Calculated properties

crystal & space group & method & volume per atom [A^3/atom] & observed \\
\hline
monoclinic BaSnSb$_{2}$S$_{6}$ & P2$_{1}$/c & r²SCAN+rVV10 & 25.4 & - \\
rhombohedral S & R$\bar{3}$ & r²SCAN+rVV10 & 23.1 & volume = 24.10 Å³/atom (diffraction) \\
hexagonal Cd$_{2}$BeO$_{3}$ & P6$_{3}$mc & DFT-r2SCAN & 12.0 & - \\
orthorhombic ordered K$_{0.5}$Li$_{0.5}$O & Pmmn & DFT-r2SCAN & 13.7 & - \\
triclinic Sr$_{2}$AlIrS$_{5}$ & P$\bar{1}$ & DFT-r2SCAN & 24.9 & - \\
CrIrSi2 & P21/c & DFT-r2SCAN & 13.5 & - \\
trigonal NbV$_{3}$Cr$_{4}$Al$_{4}$ & P$\bar{3}$m1 & DFT-r2SCAN & 14.6 & - \\
Ga3C & P-1 & DFT-r2SCAN & 17.8 & - \\